Computed values

## K6InAs3 [P21/m]
DFT (PBE) results
remark: doubtful: the gap is so narrow that the bands may be inverted
hole effective mass (harmonic mean over directions): 1.708 m₀

## CsCl-type VMn, neutral Va(Mn), 32-atom simulation cell
DFT-LDA results
mean outward relaxation of the nearest neighbours around the defect: -0.048 Å
maximum change in position of a host atom: 0.048 Å

## YAlO3 [R-3c], (11-20) surface, 8.0 Å film
r2SCAN meta-GGA results
valence band maximum below the vacuum level: 6.71 eV

## MoSi3C4 [#8], Ga(Si) (site 5 of 6), 1 out of 12
DFT (PBEsol) results
near-Fermi-level density of states (DOS, window half-width ≈ 0.4 eV): 0.241 states/eV per atom

## V2TaNbO8 [C222]
DFT (PBEsol) results
ΔHf: -2.58 eV atom⁻¹

## In2SeS (100) surface [#31], film thickness 8.1 Å
RPBE results
remark: doubtful: it includes the strain energy of another functional's geometry
surface energy: -0.14 J/m²

## Pd, (110) film, about 8 Å thick
DFT (PBEsol) results
calculated Eg: 0.00 eV

## Al2InGaO6 [#146], Zn(Ga), 1 out of 4
DFT (PBEsol) results
energy of substitution: 2.95 eV

## AlSb [F-43m], (110) surface, 17.6 Å film
LAK results
calculated lowest direct band-gap energy E_dir: 1.731 eV
experiment: bulk AlSb (F-43m): smallest direct gap = 2.3 eV

## Y2InAlO6 [R3]
SevenNet-0 (machine-learned potential) results
K0: 127 GPa

## Ge3Si [P-4m2], (100) surface, 5.9 Å film, hydrogen-capped
HSE03 results
calculated lowest direct band-gap energy E_dir: 1.976 eV

## MgCdHgZnTe4 [#82]
HSE06 hybrid DFT results
calculated widest DOS gap near the Fermi level EF: 1.724 eV
calculated occupied-unoccupied gap: 1.724 eV

## Ta4Nb4SiCN4 [C222]
MACE-MPA-0 (machine-learned potential) results
ΔHf: -0.62 eV atom⁻¹

## Sn4S5TeSe2 [Cm]
DFT (PBEsol) results
ΔHf: -0.36 eV atom⁻¹

## RbO3Br (11-20) surface [#160], film thickness 12.3 Å
r²SCAN+D3(BJ)-ATM results
surface energy: 0.29 J/m²

## CaSiGe [R3m], (11-20) surface, 9.7 Å film
r²SCAN+D3(BJ) results
electron affinity: 3.15 eV

## Sc2AlN3 [#12]
DFT (PBEsol) results
a: 15.95 Å
lattice parameter b: 3.074 Å
cell parameter along the c axis: 5.355 Å
volumetric mass density: 4.255 g/cm^3
mean nearest-neighbor separation: 2.128 Å
conventional unit-cell parameter β: 109.2 degrees

## WMo2TaN4 [#187], Sn(Mo), 1 out of 8
r2SCAN meta-GGA results
remark: doubtful
energy of substitution: 3.84 eV

## AuGa2 [Fm-3m], (111) surface, 7.0 Å film
r2SCAN meta-GGA results
near-Fermi-level density of states (DOS, window half-width ≈ 0.2 eV): 0.382 states/eV per atom

## GeSi2N4 (100) surface [#11], film thickness 13.5 Å
DFT (PBE) results
mean nearest-neighbor separation: 1.748 Å
z_max − z_min of the slab's atomic positions: 13.06 Å
closest atom–atom distance: 1.653 Å

## CdNiTiTe4 [#160], nanosheet, 1 layer thick
rev-vdW-DF2 results
mean nearest-neighbor separation: 2.744 Å
height difference Δz between the highest and lowest atoms: 10.72 Å
a: 3.783 Å

## β-Ga2O3 (100) surface, film thickness 11.9 Å
PBE+D3(BJ) results
calculated Eg: 2.19 eV
experiment: bulk Ga2O3 (β, C2/m): optical gap = 4.7 eV (single crystal, (100) face, UV transmission)

## In3GaO6 [#146]
DFT (PBEsol) results
volumetric mass density: 7.092 g/cm^3
mean nearest-neighbor separation: 2.050 Å
a: 5.393 Å
cell parameter along the c axis: 14.23 Å
average distance from Ga to its 6 nearest neighbors: 2.027 Å
average distance from In to its 6 nearest neighbors: 2.193 Å

## Pt3Si2 [#63]
PET-OMat-S (machine-learned potential) results
K0: 203 GPa